DFT results

[r2SCAN] Y2Co3Al9 (Cmcm): upper limit of the phonon spectrum = 403 cm^-1, phonon band center = 249 cm^-1, Debye temperature from the first moment of the phonon density of states = 477 K, width of the largest phonon bandgap = 0 cm^-1, zero-point energy (ZPE) = 46.3 meV per atom, cv at 298 K = 0.514 kJ/(kg K)
[r2SCAN] bridgmanite (MgSiO3) (Pnma): upper limit of the phonon spectrum = 945 cm^-1, ωLO,max at Γ = 945 cm^-1, phonon band center = 486 cm^-1, Debye temperature from the first moment of the phonon density of states = 932 K, width of the largest phonon bandgap = 0 cm^-1, zero-point energy (ZPE) = 90.4 meV per atom; vs experimental value: Debye temperature 1080 K (300 K, from elastic constants, from Brillouin sound velocities of Yeganeh-Haeri)
[r2SCAN] Ag3Cu2F7 (I4/mmm) (remark: has imaginary modes; may be too low, without LO-TO splitting): upper limit of the phonon spectrum = 519 cm^-1
[r2SCAN] YWB4 (Pbam): upper limit of the phonon spectrum = 882 cm^-1, phonon band center = 471 cm^-1, Debye temperature from the first moment of the phonon density of states = 904 K, width of the largest phonon bandgap = 96 cm^-1, zero-point energy (ZPE) = 87.7 meV per atom, cv at 298 K = 0.309 kJ/(kg K)
[r2SCAN] Mg(ClO4)2 (P21/c): upper limit of the phonon spectrum = 1290 cm^-1, ωLO,max at Γ = 1290 cm^-1, phonon band center = 514 cm^-1, Debye temperature from the first moment of the phonon density of states = 986 K, width of the largest phonon bandgap = 314 cm^-1, zero-point energy (ZPE) = 95.6 meV per atom
[r2SCAN+rVV10] In2SnTe (indium tin telluride) (I-42d) (remark: may be too low, without LO-TO splitting): upper limit of the phonon spectrum = 199 cm^-1
[r2SCAN] Sr2(CN2)F2 (P-3m1): upper limit of the phonon spectrum = 2185 cm^-1, ωLO,max at Γ = 2185 cm^-1, phonon band center = 389 cm^-1, Debye temperature from the first moment of the phonon density of states = 745 K, width of the largest phonon bandgap = 726 cm^-1, zero-point energy (ZPE) = 72.3 meV per atom
[r2SCAN+rVV10] vacancy-ordered double perovskite Rb2SnBr6 (Fm-3m) (remark: has imaginary modes): upper limit of the phonon spectrum = 238 cm^-1, ωLO,max at Γ = 237 cm^-1
[r2SCAN] Mn2Co21B6 (Fm-3m): upper limit of the phonon spectrum = 571 cm^-1, phonon band center = 267 cm^-1, Debye temperature from the first moment of the phonon density of states = 512 K, width of the largest phonon bandgap = 115 cm^-1, zero-point energy (ZPE) = 49.6 meV per atom, cv at 298 K = 0.438 kJ/(kg K)
[r2SCAN] MgF2 (magnesium fluoride) (I41/amd): upper limit of the phonon spectrum = 632 cm^-1, ωLO,max at Γ = 632 cm^-1, phonon band center = 324 cm^-1, Debye temperature from the first moment of the phonon density of states = 621 K, width of the largest phonon bandgap = 0 cm^-1, zero-point energy (ZPE) = 60.2 meV per atom; vs experimental value: MgF2 (tetragonal, P42/mnm): Debye temperature 535 K (single crystal)
[r2SCAN] Gd7LuO12 (gadolinium lutetium oxide) (I212121): upper limit of the phonon spectrum = 589 cm^-1, ωLO,max at Γ = 580 cm^-1, phonon band center = 290 cm^-1, Debye temperature from the first moment of the phonon density of states = 556 K, width of the largest phonon bandgap = 29 cm^-1, zero-point energy (ZPE) = 53.9 meV per atom
[r2SCAN] La3MnFeS7 (lanthanum manganese iron sulfide) (P63): upper limit of the phonon spectrum = 387 cm^-1, ωLO,max at Γ = 387 cm^-1, phonon band center = 184 cm^-1, Debye temperature from the first moment of the phonon density of states = 352 K, width of the largest phonon bandgap = 46 cm^-1, zero-point energy (ZPE) = 34.1 meV per atom
[r2SCAN] intermetallic LaNiSn (Pnma): upper limit of the phonon spectrum = 186 cm^-1, phonon band center = 115 cm^-1, Debye temperature from the first moment of the phonon density of states = 221 K, width of the largest phonon bandgap = 0 cm^-1, zero-point energy (ZPE) = 21.5 meV per atom, cv at 298 K = 0.230 kJ/(kg K)
[r2SCAN] G-phase Ta6Ni16Si7: upper limit of the phonon spectrum = 459 cm^-1, phonon band center = 233 cm^-1, Debye temperature from the first moment of the phonon density of states = 448 K, width of the largest phonon bandgap = 37 cm^-1, zero-point energy (ZPE) = 43.4 meV per atom, cv at 298 K = 0.289 kJ/(kg K)
[r2SCAN] Cu2HgSnTeS3 (Cm) (remark: may be too low, without LO-TO splitting): upper limit of the phonon spectrum = 329 cm^-1
[r2SCAN+rVV10] AlCl3 (aluminum chloride) (C2/m): upper limit of the phonon spectrum = 496 cm^-1, ωLO,max at Γ = 496 cm^-1, phonon band center = 233 cm^-1, Debye temperature from the first moment of the phonon density of states = 446 K, width of the largest phonon bandgap = 12 cm^-1, zero-point energy (ZPE) = 43.2 meV per atom